Calculated properties

compound & symmetry & system & functional & result & expt. \\
\hline
Mg$_{15}$O$_{18}$V$_{2}$ & No. 12 & - & r²SCAN+U & shear modulus 121 GPa; tensile modulus 291 GPa & - \\
N$_{2}$OTi$_{2}$(010) surface & No. 1 & - & r2SCAN meta-GGA & surface energy γ 1.41 J m-2 & - \\
C$_{3}$GeTa$_{4}$ & No. 194 & - & GGA-PBEsol & bulk modulus B$_{0}$ 264 GPa & - \\
Ga$_{2}$Mo(001) surface & No. 70 & - & r2SCAN meta-GGA & work function φ 4.27 eV & - \\
NaCu2Ga3 & P4/nmm & - & r²SCAN+rVV10 & bulk modulus B$_{0}$ 27 GPa & - \\
AuCsTe & No. 148 & - & HSE06 hybrid DFT & calculated smallest direct band-gap energy E$_{g}$,dir 2.76 eV; calculated band-gap energy (incl. SOC) 2.33 eV & - \\
pyrite-type O$_{2}$Si & - & - & r2SCAN meta-GGA & cell volume per atom 7.3 Å³ per atom & O2Si (P3221): volume 13.03 Å³/atom (diffraction) \\
Cs$_{3}$P$_{2}$Ru$_{4}$Si$_{2}$Y(010) surface & No. 63 & another cut & r²SCAN+rVV10 & work function φ 2.26 eV & - \\